Computed values

According to LDA, K2ZrTaS6 (Fm-3m) has an average volume per atom of 23 Å^3/atom. According to GFN1-xTB (tight binding), Pb4SnSe3Te2 (I4mm) (+2% biaxial strain in the (001) plane) has an average volume per atom of 28 Å^3/atom. According to rVV10, OsS2Br12 (C2/m) (at 0.5 GPa) has an average volume per atom of 30 Å^3/atom. At the PET-MAD-S 1.6 (machine-learned potential) level, Sc3GaAl3P7 (R3m) shows an average volume per atom of 23 Å^3/atom. According to GGA-PBEsol, CaCd2AsSb (P3m1) has an average volume per atom of 26 Å^3/atom. According to GGA-PBEsol, silicon carbide (SiC) (P21/m) (at 2.5 GPa) has an average volume per atom of 10 Å^3/atom. When SiC (R3m) at ambient pressure is measured, the volume is 10.33 Å³/atom (diffraction). According to r²SCAN, ZrRu3N4 (Cmmm) (at 12 GPa) has an average volume per atom of 10 Å^3/atom. At the SevenNet-0 (machine-learned potential) level, RuAgF6 (P-31c) shows an average volume per atom of 16 Å^3/atom. At the GGA-PBEsol level, HfRhIn5 (P4/mmm) (at 0.5 GPa) shows an average volume per atom of 21 Å^3/atom. According to HSE, TaPtSi (Pnma) (+0.75% biaxial strain in the (001) plane) has an average volume per atom of 15 Å^3/atom. According to GGA-PBEsol, AgNi2IO6 (R3) (+2% biaxial strain in the (0001) plane) (remark: not the ground state) has an average volume per atom of 12 Å^3/atom. According to SevenNet-0 (machine-learned potential), cubic barium disilicide (+1.5% biaxial strain in the (001) plane) has an average volume per atom of 26 Å^3/atom. Experimentally, unstrained BaSi2 (P-3m1) has a volume of 25.20 Å³/atom (diffraction).